First-principles data

As measured, bulk AgInS2 (Pna21) has a band gap of 1.98 eV (300 K, polarized electroreflectance). Within HSE06@PBE, the (010) surface of AgInS2 (space group Pna21) (16.3 Å film) is found to have a computed band gap of 1.9 eV.